Calculated properties

According to DFT-PBE, a sheet of Ge2PBr has an ionization energy of 5.50 eV.
According to DFT-PBE, the (11-20) surface of B2PSb (P3m1) (8.7 Å film) has a calculated smallest direct gap of 0.666 eV.
According to PBE+D4, As(Se) in wurtzite cadmium selenide (1 in 18) (remark: doubtful) has a net spin moment of the cell of 0.005 μB and a largest spin moment on one atom of 0.001 μB.
According to r²SCAN+SOC, the Al2CuAg (11-20) surface (P-6m2, No. 187) (7.1 Å film) (remark: doubtful) has a density of states within about 0.2 eV of the Fermi level of 0.313 states/eV per atom.
At the PET-OMat-S (machine-learned potential) level, neutral Vac(Ga) (site 3 of 4) in Al2Ga4N5P (P3m1, No. 156) (36-atom cell, from the pure elements) shows a defect formation energy of -0.50 eV.
According to DFT (LDA), a sheet of Sb4SeTe5 (C2/m) (2 layers) has an ionization energy of 5.06 eV.
According to HSE06@PBE, a two-dimensional crystal of Zn2PI (R3m, No. 160) (1 layer) has a calculated band gap of 2.14 eV.
At the DFT-PBEsol level, the ZrHfN2 (100) surface (Pmmn, No. 59) (9.4 Å film) shows a density of states within about 0.2 eV of the Fermi level of 0.519 states/eV per atom.
At the HSE06+D3(BJ) level, Ge2Si2N4SO (Cm, No. 8) (remark: doubtful: it includes the strain energy of another functional's geometry) shows an energy of mixing from GeSiN2O and GeSiN2S in the Cm structure of -59.57 meV/atom.
At the DFT (LDA) level, VWNb2O8 (P2/m, No. 10) shows a net moment of 0.12 μB/atom.
At the HSE06@PBE level, a sheet of Ga2TeSe (P-3m1) (4 layers) shows a calculated band gap of 1.29 eV. In experiments on GaTe0.5Se0.5 (alloy, monoclinic, C2/m), the band gap is 1.8 eV (nanostructure, photoluminescence).
At the vdW-DF-cx level, the beta-silicon nitride (0001) surface (4.4 Å film) shows an electron affinity of 4.62 eV. Experimentally, Si3N4 (amorphous) has an electron affinity of 2.1 eV.